First-principles data

When Ag2NiF4 in P21/c is calculated with r2SCAN, the net magnetic moment μ is 0.00 Bohr magnetons per atom.
When Mg16Zn8TeSe15S8 in P1 is calculated with r2SCANh, the net magnetic moment μ is 0.00 Bohr magnetons per atom.
We ran PBEsol on AuGa in Pnma and found that its net magnetic moment μ is 0.00 Bohr magnetons per atom.
When Hf2Bi in I4/mmm is calculated with r2SCAN+rVV10, the net magnetic moment μ is 0.00 Bohr magnetons per atom.
We ran r2SCAN on Bi31OsO32Se16 in P4mm and found that its net magnetic moment μ is 0.00 Bohr magnetons per atom.
When DyTaC2 in R-3m is calculated with r2SCAN (remark: 4f moments left out), the net magnetic moment μ is 0.00 Bohr magnetons per atom.
Measurements on Sr2CoSi2O7 (P-421m) find a saturation moment per atom of 0.2917 μB (single crystal, in a saturating field, 2 K, high-field magnetization up to 32 T). When åkermanite-type Sr2CoSi2O7 is calculated with r2SCAN, the net magnetic moment μ is 0.00 Bohr magnetons per atom.
We ran r2SCAN+rVV10 on Ho5InTe4 in I4/m (remark: 4f moments left out) and found that its net magnetic moment μ is 0.00 Bohr magnetons per atom.
When Gd3InSi in Cmmm is calculated with r2SCAN, the net magnetic moment μ is 4.79 Bohr magnetons per atom.
We ran r2SCAN on FeSi35C36 in P3m1 (remark: the magnetic order is undecided) and found that its net magnetic moment μ is 0.06 Bohr magnetons per atom.
When La6Ir3Ga in P21/m is calculated with r2SCAN, the net magnetic moment μ is 0.00 Bohr magnetons per atom.
When Zr8C2O in C2/m is calculated with r2SCAN+rVV10, the net magnetic moment μ is 0.00 Bohr magnetons per atom.
We ran r2SCAN on PuCu4Ga in Cmmm (remark: the magnetic order is undecided) and found that its net magnetic moment μ is 0.93 Bohr magnetons per atom.
We ran r2SCAN on Tb3AlC in Pm-3m (remark: 4f moments left out) and found that its net magnetic moment μ is 0.00 Bohr magnetons per atom.
When GaSnS3 in P-31m is calculated with r2SCAN+rVV10, the net magnetic moment μ is 0.00 Bohr magnetons per atom.
We ran r2SCAN+rVV10 on AgHgS in C2/m and found that its net magnetic moment μ is 0.00 Bohr magnetons per atom.